Calculated properties

Within BEEF-vdW, MgSn3C4N8 [R-3m] is found to have an orientationally averaged effective hole mass (harmonic average) of 0.588 m0, a G<sub>H</sub> of 23.91 GPa, a Young's modulus (Voigt–Reuss–Hill average) of 63.66 GPa, an elastic modulus C<sub>11</sub> of 83.59 GPa and an elastic modulus C<sub>12</sub> of 35.00 GPa. C<sub>16</sub>H<sub>4</sub>Cl<sub>4</sub>P<sub>4</sub> [P-1] was studied in r²SCAN (remark: doubtful), where its effective mass of electrons equals 1.49 m0. Cu<sub>2</sub>LaSi [Cmcm] was studied in GGA-PBEsol, where its average volume per atom equals 17.8 Å3/atom. Within evGW0@r2SCAN, K<sub>4</sub>CdCl<sub>6</sub> (potassium hexachlorocadmate) [R-3c] is found to have a theoretical direct gap E<sub>g</sub>,dir of 7.331 eV. Within LAK, Sr<sub>3</sub>AsClBr<sub>2</sub> [P4/mmm] ((001) plane strained biaxially by -1%) is found to have a theoretical direct gap E<sub>g</sub>,dir of 1.914 eV. Within HSE, Be<sub>4</sub>HgSeTe<sub>4</sub> [Cm] (under 4.5 GPa pressure) is found to have an average volume per atom of 21.8 Å3/atom. MgHg2Zn2Se5 [R3m] was studied in PET-OMat-S (machine-learned potential), where its enthalpy of formation equals -0.59 eV per atom. Ni<sub>6</sub>VNb [P-6m2] was studied in GGA-PBEsol, where its cell parameter a equals 5.006 Å, its unit cell dimension c equals 4.185 Å, its mass per unit volume equals 9.069 g/cm^3 and its mean nearest-neighbour (NN) spacing equals 2.474 Å. Within HSE, Cu<sub>2</sub>NbMg [Fm-3m] is found to have an elastic modulus C<sub>44</sub> of 86.88 GPa, a Poisson's ratio (Voigt–Reuss–Hill average) of 0.294, a speed of sound (longitudinal, polycrystalline) of 5.502 km/s, a polycrystalline transverse sound velocity of 2.970 km/s and a Debye temperature from elastic constants of 400.9 K. InCaI<sub>3</sub> [R3m] was studied in HSE, where its theoretical energy band gap equals 4.14 eV. Ir<sub>3</sub>Ca<sub>5</sub>S<sub>12</sub> [P-62m] was studied in GGA-PBEsol, where its average volume per atom equals 19.5 Å3/atom. Within GGA-PBEsol, SbTaO<sub>4</sub> [Cmc2<sub>1</sub>] is found to have an effective mass of electrons of 0.78 m0. Cd<sub>2</sub>Ag<sub>3</sub>AsO<sub>6</sub> [C2/m] was studied in HSE, where its theoretical direct gap E<sub>g</sub>,dir equals 1.425 eV. GaCoRuV [P4mm] was studied in mBEEF, where its DOS within ~0.2 eV of E<sub>F</sub> equals 0.569 states/eV per atom, its ⟨v<sub>F</sub>⟩ equals 2.026 10⁵ m/s, its spin polarization near the Fermi level equals 84.09 % and its highest spin moment of any atom equals 1.179 μ_B. Mn2NiIn3 [P4/mmm] was studied in GGA-PBEsol, where its enthalpy of formation equals 0.11 eV per atom. Within r2SCAN+rVV10, CrMn<sub>2</sub>GeS<sub>6</sub> [R3] is found to have a magnetic moment of 1.04 μ_B/atom. GaY<sub>3</sub>Se<sub>4</sub>S<sub>2</sub> [P1] ((001) plane strained biaxially by +1.2%) was studied in PET-OMat-S (machine-learned potential), where its average volume per atom equals 25.6 Å3/atom. Within vdW-DF-cx, TiFe4Ir [F-43m] (+1.2% uniaxial strain along [001]) is found to have a DOS within ~0.2 eV of E<sub>F</sub> of 1.205 states/eV per atom, a spin polarization near the Fermi level of -11.43 % and a highest spin moment of any atom of 1.675 μ_B. Ag<sub>2</sub>NiY<sub>3</sub> [P4/mmm] was studied in GGA-PBEsol, where its enthalpy of formation equals -0.34 eV per atom. NbW3S5Te3 [P3m1] (-1.5% biaxial strain in the (0001) plane) was studied in rev-vdW-DF2, where its average volume per atom equals 20.3 Å3/atom. Zn<sub>2</sub>Rh<sub>4</sub>TiMg [I-4m2] was studied in r2SCAN+SOC (remark: doubtful: it includes the strain energy of another functional's geometry), where its energy relative to the P4/mmm ordering with 100% unlike pairs equals 12.63 meV per atom. ZrHfGaC [P3m1] was studied in MACE-MPA-0 (machine-learned potential), where its bulk modulus K equals 121 GPa. α-VSr<sub>2</sub>O<sub>4</sub> [I4/mmm] ((001) plane strained biaxially by +1.5%) was studied in PBEsol+DMFT, where its maximum dynamically screened moment of a d shell in the paramagnetic state equals 0.726 μ_B, its largest instantaneous d-shell moment m<sub>inst</sub> equals 1.574 μ_B and its quasiparticle mass enhancement equals 2.220. TiW4 [I4/m] was studied in optPBE-vdW, where its DOS within ~0.2 eV of E<sub>F</sub> equals 0.567 states/eV per atom. Within GGA-PBEsol, VB (vanadium monoboride) [I4<sub>1</sub>/amd] (under 10 GPa pressure) is found to have a cell parameter a of 2.945 Å, a unit cell dimension c of 15.83 Å, a mass per unit volume of 5.978 g/cm^3, a mean nearest-neighbour (NN) spacing of 1.984 Å and an average of the 7 shortest interatomic distances from the V site of 2.215 Å. In the lab, VB (Cmcm) at ambient pressure shows a density of 5.62 g/cm³ (X-ray density). Mg4LaAl3 [P4/mmm] was studied in GGA-PBEsol, where its DOS within ~0.2 eV of E<sub>F</sub> equals 0.390 states/eV per atom, its G<sub>H</sub> equals 28.43 GPa, its Young's modulus (Voigt–Reuss–Hill average) equals 71.56 GPa, its elastic modulus C<sub>11</sub> equals 77.36 GPa, its elastic modulus C<sub>12</sub> equals 37.81 GPa and its elastic modulus C<sub>13</sub> equals 32.65 GPa. Cr<sub>3</sub>Nb<sub>3</sub>Ge<sub>2</sub> [R32] was studied in GGA-PBEsol, where its enthalpy of formation equals -0.21 eV per atom. Within HSE, AlCoRhMn [P4<sub>2</sub>/mmc] is found to have a magnetic moment of 1.29 μ_B/atom. Within r²SCAN, fcc aluminum is found to have an average volume per atom of 15.9 Å3/atom. As measured, it has a volume of 16.60 Å³/atom (diffraction). BiTi<sub>2</sub> [I4/mmm] (under 2 GPa pressure) was studied in GGA-PBEsol, where its average volume per atom equals 19.3 Å3/atom. CuRh<sub>2</sub>ScB [P4/mmm] was studied in GGA-PBEsol, where its DOS within ~0.2 eV of E<sub>F</sub> equals 0.330 states/eV per atom. Within optB88-vdW, Y3Ru2Zn4 [C2/m] (+2% biaxial strain in the (001) plane) is found to have a DOS within ~0.2 eV of E<sub>F</sub> of 0.622 states/eV per atom.